MACE-MPA-0 (machine-learned potential) run on SrZrO2 [R3m] finished: volume per atom = 18.1 Å^3/atom
PBE+D3(BJ) run on AgO4I [I-42m], (001) in-plane biaxial strain of -1% finished: volume per atom = 16.0 Å^3/atom [measured: unstrained AgO4I (I41/a): volume 14.51 Å³/atom (diffraction)]
DFT-r2SCAN run on TaMo3C4 [Pm-3m] finished: volume per atom = 10.6 Å^3/atom
CHGNet 0.3.0 (machine-learned potential) run on Ge5Si3 [P3m1], -0.8% axial strain in the [11-20] direction finished: volume per atom = 22.5 Å^3/atom
DFT-PBEsol run on C36 NbCo2 [P63/mmc] finished: volume per atom = 12.2 Å^3/atom [measured: NbCo2 (Fd-3m): volume 12.95 Å³/atom (diffraction)]
EDIP (force field) run on BC8 silicon, (001) in-plane biaxial strain of +2% finished: volume per atom = 18.8 Å^3/atom [measured: unstrained Si (Ia-3): volume 18.26 Å³/atom (diffraction)]
PET-OMat-S (machine-learned potential) run on Mn2Pd3Ni3 [P4mm] finished: volume per atom = 13.2 Å^3/atom
DFT-PBE run on BeCdO2 [P3m1] finished: volume per atom = 11.4 Å^3/atom
PET-MAD-S 1.6+D3(BJ) (machine-learned potential) run on α-boron suboxide, -1.6% axial strain in the [1-100] direction finished: volume per atom = 7.1 Å^3/atom [measured: unstrained B6O (R-3m): volume 7.34 Å³/atom (diffraction)]
SevenNet-l3i5 (machine-learned potential) run on DyLaNi2C4 [Amm2], -1.2% biaxial strain in the (001) plane finished: volume per atom = 12.9 Å^3/atom
DFT-PBE run on CdHgAsI [R3m], (11-20) in-plane biaxial strain of +0.75% finished: volume per atom = 35.6 Å^3/atom
PET-OMat-S (machine-learned potential) run on bismuth antimonide [R3m], (11-20) in-plane biaxial strain of +1.5% finished: volume per atom = 35.0 Å^3/atom